First-principles data

compound	space group	case	theory	result	experimental value
B2 Hf1 Mn1 O6	R3̄	double counting: following, kelvin: 600	PBEsol+DMFT at 600 K	magnetic-ion contribution to the states at the poorer edge of the DMFT gap (0 if there is no gap or a wide band sets it) 1 %; mean long-time local moment on manganese in dynamical mean-field theory 4.9 μB	-
Bi1 Cs2 F6 Tl1	Fm3̄m	-	PBE	volume per atom 24.8 A^3/atom	volume = 23.01 Å³/atom (diffraction)
F3 Sn1 Tl1	P1	-	r2SCAN+rVV10	net magnetization 0.00 Bohr magnetons per atom	-
H1 O2 Y1	Cmc2₁	-	r2SCAN+rVV10	net magnetization 0.00 Bohr magnetons per atom	-
As2 K2 Na2 Zn1	R3̄m	-	HSE06	computed band gap Eg 1.26 eV	-
Li3Ru6Zn2P6	I4mm	-	r²SCAN	mass per unit volume 6.29 g cm⁻³; energy relative to competing phases 30 meV per atom; cohesive energy Ec 4.51 eV atom⁻¹; DOS(EF) 0.40 per eV per atom	-
CrVCl4	C2/c	-	r2SCAN+U+rVV10	maximum local moment m_max 3.44 μB; magnetisation μ0M 0.00 T; energy of the lowest non-ferromagnetic order relative to the ferromagnetic state -27 meV per magnetic atom	-
Co1 O4 Sb1	F222	-	r2SCAN+U	heat of formation -1.35 eV atom⁻¹	-
Mn1 O6 Pa2	C2/c	-	r2SCAN+U	volume per atom 12.6 A^3/atom	-
Ba1 Fe2 Se2 Te1	Pm	-	r²SCAN	heat of formation -1.00 eV atom⁻¹	-
A15 Ti₃Ir	-	-	PBEsol	computed band gap Eg 0.00 eV	band gap = 0 eV (A15, a metal, no gap)
vacancy-ordered double perovskite Rb2HfCl6	Fm-3m	-	G0W0@r2SCAN (with r2SCAN's spin-orbit coupling added)	computed minimum direct band gap (G0W0+SOC) 6.97 eV; computed Eg,dir − Eg (G0W0+SOC) 0.00 eV	-